Simulation summary

Q: What does r2SCAN give for LiNbO3-type manganese titanate?
A: The largest atom-resolved magnetic moment is 4.06 μ_B, the spontaneous magnetization is 0.00 T and the FM stabilisation energy against the most favourable competing order is -43 meV per magnetic atom.
Experimentally, it has an ordered moment of 3.9 μB (for Mn, 2 K, neutron diffraction).

Task: estimate the PBE result for B1 La1 Se3 (Pna2_1, no. 33).
Answer: net spin moment 0.0 μB/atom

Task: estimate the r2SCAN result for Mg6PtO8 (Pmmm).
Answer: volumetric mass density 5.13 g/cc, E_compound − E_competing phases 43 meV/atom and cohesive energy of the solid 5.06 eV per atom

Task: estimate the r2SCAN result for Ag2 F5 K1 Na1 (Pmc2_1, no. 26).
Answer: volumetric mass density 4.46 g/cc, E_compound − E_competing phases 45 meV/atom, cohesive energy of the solid 3.34 eV per atom and DOS(E_F) 0.30 per eV per atom

Task: estimate the PBE result for SrMoO4 (I41/amd).
Answer: net spin moment 0.0 μB/atom

Task: estimate the r2SCAN result for Na1 O4 Pb2 (Fd-3m, no. 227).
Answer: enthalpy of formation -1.2 eV per atom

Q: What does r2SCAN give for Ba1 H5 Ir1 Sr1 (P-4m2, no. 115)?
A: The net spin moment is 0.0 μB/atom.

Q: What does r2SCAN give for Sn2P2O7 (I41md)?
A: The volumetric mass density is 1.57 g/cc, the E_compound − E_competing phases is 66 meV/atom and the cohesive energy of the solid is 5.01 eV per atom.
Measurements on Sn2P2O7 (phase not stated) find a density of 4.009 g/cm³ (amorphous powder).

Q: What does HSEsol give for Cs1 Ga2 Na1 Te4 (C222, no. 21)?
A: The enthalpy of formation is -0.7 eV per atom.

Task: estimate the r2SCAN result for Ba3 Gd4 O9 (R32, no. 155).
Answer: largest atom-resolved magnetic moment 6.83 μ_B, spontaneous magnetization 0.00 T and FM stabilisation energy against the most favourable competing order -2 meV per magnetic atom

Q: What does r²SCAN+rVV10 give for Br4 Mg1 Pb1 (P2/c, no. 13)?
A: The volumetric mass density is 5.14 g/cc, the E_compound − E_competing phases is 50 meV/atom and the cohesive energy of the solid is 3.14 eV per atom.

Task: estimate the HSE06 result for Br6 Pt1 Se2 (P-1, no. 2).
Answer: computed electronic band gap 2.3 eV

Q: What does r²SCAN+rVV10 give for KFe2TcS4 (Cm)?
A: The volume per atom is 24 Å3/atom.

Task: estimate the PBE result for Ca1 Cs1 Ge1 Se3 (Cm, no. 8).
Answer: net spin moment 0.0 μB/atom

Task: estimate the r2SCAN result for Al1 Ge2 Yb2 (P4/mbm, no. 127).
Answer: shear elastic modulus 54.6 GPa and elastic modulus 130 GPa

Q: What does r2SCAN give for Ba4Cu3WO12 (R-3m)?
A: The volume per atom is 13 Å3/atom.